Formula; Symmetry; System; Theory; Remark; Result; measured
Na4Hg4Te3Se; Cm, monoclinic; -; DFT-PBEsol; -; electron effective mass 0.28 electron masses; -
Mg2In3AlO8; R-3m, rhombohedral; -; r2SCAN+rVV10; -; volume 11.9 Å³ per atom; -
Ba3Mg2As4; C2/m, monoclinic; -; DFT (r2SCAN); -; formation energy -1.21 eV per atom; -
Y2Mn2FeCoGe4; C222, orthorhombic; -; DFT (r2SCAN); -; "density of states within about 0.4 eV of the Fermi level 0.507 states/eV per atom; spin polarisation near the Fermi level -17.03 %; highest zone-centre vibration of the computed cell 275.8 cm⁻¹; largest spin moment on one atom 3.557 μB; energy of mixing from YMnFeGe2 and YMnCoGe2 in the I-4m2 structure -1.866 meV/atom"; -
Cs4BaSr3Bi4; I-42m, tetragonal; +1.6% (001) biaxial strain; r2SCANh; -; calculated smallest direct gap 1.501 eV; -
AgCoPd2As2; P-4m2, tetragonal; fixed RhCoPd2As2 cell; TM; -; "density of states within about 0.2 eV of the Fermi level 0.620 states/eV per atom; spin polarisation near the Fermi level 13.98 %; largest spin moment on one atom 0.957 μB"; -
Zr2Co2Au; Immm, orthorhombic; -; DFT (r2SCAN); -; "spin polarisation near the Fermi level -1.69 %; largest spin moment on one atom 0.950 μB"; -
Cu2AuIn; P4/mmm, tetragonal; -; hybrid DFT (HSE06); -; calculated band gap 0.00 eV; -
Ir2Rh2Cu; Cm, monoclinic; under an applied pressure of 20 GPa; DFT (LDA); -; density of states within about 0.2 eV of the Fermi level 0.873 states/eV per atom; -
SrLiCu2; R-3m, rhombohedral; -; hybrid DFT (HSE06); doubtful; density of states within about 0.2 eV of the Fermi level 0.271 states/eV per atom; -
beta-BeO; -; +2% [110] uniaxial strain; MS0; -; volume 7.2 Å³ per atom; unstrained BeO (P42/mnm): volume = 6.97 Å³/atom (diffraction)
half-Heusler TiFeTe; -; -; DFT (LDA); -; calculated band gap 0.94 eV; -
ZrMoCN; P-6, hexagonal; -; optB88-vdW; doubtful: it includes the strain energy of another functional's geometry; formation energy -0.64 eV per atom; -
CaRuO4; I41/a, tetragonal; -0.5% (001) biaxial strain; PBEsol+DMFT; -; "largest lasting moment of a d shell in the paramagnet 1.245 μB; largest instantaneous moment of a d shell 1.935 μB"; -
CoRh2Ir; I-4m2, tetragonal; -; PBEsol+DMFT; -; "largest lasting moment of a d shell in the paramagnet 0.861 μB; largest instantaneous moment of a d shell 1.700 μB; mass enhancement of the quasiparticles 1.682"; -
Cs2ZrBr6; P-3m1, trigonal; -; WC; doubtful; electron effective mass 1.94 electron masses; -